ordered CdSe₀.₅Te₀.₅ [P3m1] by GGA-PBEsol => mean atomic volume 31 Å^3/atom
GaSr₂SiP [P2₁/m] by GGA-PBEsol => mean atomic volume 27 Å^3/atom
Sb₂Ga₂SSe₅ [P3̄m1], uniaxial ε_[112̄0] = +1%, ε⊥ = 0 by vdW-DF-cx => DOS within ~0.2 eV of EF 0.168 states/eV per atom
Ge9Si [I-4] by OFR2 => formation enthalpy 0.0 eV/atom
CH₆BF₄N₃ [R3m], at a pressure of 3 GPa by r2SCAN+D3(BJ) => mean atomic volume 8 Å^3/atom [experimental value: CH6BF4N3 (R3m) at ambient pressure: volume 9.73 Å³/atom (diffraction)]
ZnCdGeSe₄ [I4̄], biaxial ε∥ = -4.5%, (001) plane by r²SCAN => mean atomic volume 25 Å^3/atom
Ta2W5 [C2/m], +3% biaxial strain in the (001) plane by GGA-PBEsol => DOS within ~0.2 eV of EF 0.428 states/eV per atom, strain-induced change in total energy 41.74 meV/atom, average in-plane stress (σxx + σyy)/2 (tensile > 0) 13.31 GPa
Bi₃SbV₄O₁₆ [P2], biaxial ε∥ = +1.6%, (100) plane by GGA-PBEsol => strain-induced change in total energy 2.190 meV/atom, average in-plane stress (σxx + σyy)/2 (tensile > 0) 1.928 GPa
Sr₂AgLiTe₂F₂ [P4̄m2] by r²SCAN => hole effective mass mh* harmonically averaged over directions 0.541 m0
ordered HfSe₁.₂₅S₀.₇₅ [Pm], Pm ordered phase, 46% dissimilar pairs by optB86b-vdW (remark: doubtful: it includes the strain energy of another functional's geometry) => formation enthalpy -1.5 eV/atom
MnCs₂Br₄ [I4/mmm] by HSE06 (remark: not the ground state) => Voigt–Reuss–Hill shear modulus 6.95 GPa, polycrystalline Young's modulus (Hill) 18.10 GPa, elastic constant C11 28.77 GPa, elastic constant C12 7.73 GPa, elastic constant C13 9.15 GPa, elastic constant C33 27.82 GPa
Rb2MgCdF6 [Fm-3m] by PET-MAD-S 1.6 (machine-learned potential) => mean atomic volume 15 Å^3/atom
CuBaAs [I4₁md] by r2SCAN-L (remark: doubtful: it includes the strain energy of another functional's geometry) => formation enthalpy -0.8 eV/atom
Sc2OsPd [P4/mmm], on the lattice of Sc2OsNi by GGA-PBEsol => bulk modulus B 194 GPa
C₄H₁₂Br₄FeAs [F4̄3m] by HSE06+D3 (remark: doubtful) => me* 3.41 m0
AgNi2IO6 [R3] by r²SCAN (remark: not the ground state) => total magnetic moment per atom 0.4 μB per atom
Fe3Co3Pt2 [Fmmm] by EAM (force field) => frequency of the lowest Γ-point optical mode (negative values denote imaginary frequencies) 68.20 cm⁻¹
MoTaO₅ [Pmma] by GGA-PBEsol => DOS within ~0.4 eV of EF 0.289 states/eV per atom
Na2CdMnCl6 [R3] by GGA-PBEsol => total magnetic moment per atom 0.5 μB per atom
In₃AlMo₂Sc [Cmmm], Cmmm ordered phase, 50% dissimilar pairs by HSE06 => theoretical energy band gap 0.0 eV
PbMgSe₂ [P4/mmm] by SevenNet-0 (machine-learned potential) => formation enthalpy -0.8 eV/atom
high-temperature hexagonal Al₂BaO₄, biaxial ε∥ = -2.4%, (0001) plane by optPBE-vdW => theoretical energy band gap 4.1 eV [experimental value: Al2BaO4 (P63): optical gap 6.5 eV (roughly, at 10 K, by ultraviolet excitation spectroscopy, on a powder)]
Pb₃CdSe₂Te₂ [R3m], in the unit cell of MgPb₃Se₂Te₂ by GGA-PBEsol (remark: doubtful) => me* 0.19 m0
Sr3Ga2Se6 [I4/mmm] by vdW-DF => theoretical energy band gap 0.0 eV
GaLiS₂ [I4̄2d] by GGA-PBEsol => ΘD (elastic) 331.5 K
Sn₄GaZn₃Sr₂ [P4̄m2] by r²SCAN => formation enthalpy -0.4 eV/atom
FeCl2F6 [R-3], at 3 GPa by SCAN+rVV10 => DOS within ~0.2 eV of EF 0.575 states/eV per atom, degree of spin polarisation around EF 99.99 %, largest single-site spin moment (m_max) 2.337 Bohr magnetons
MoCuO₄-III by HSE06 (remark: not the ground state) => mean atomic volume 11 Å^3/atom [experimental value: volume 11.13 Å³/atom (diffraction)]
Hf₂CuSb₃ [P4̄m2] by SOGGA => mean atomic volume 21 Å^3/atom [experimental value: volume 22.03 Å³/atom (diffraction)]
ZnPbSeTe [Cc] by PET-OMAD-S (machine-learned potential) => formation enthalpy -0.4 eV/atom
PtSnS₃Te [P3m1] by rev-vdW-DF2 => DOS within ~0.2 eV of EF 0.397 states/eV per atom, Voigt–Reuss–Hill shear modulus 14.88 GPa, polycrystalline Young's modulus (Hill) 38.91 GPa, elastic constant C11 84.81 GPa, elastic constant C12 24.19 GPa, elastic constant C13 23.56 GPa
C6Cl4S4 [P21/c] by HSE06+D3(BJ) => me* 1.30 m0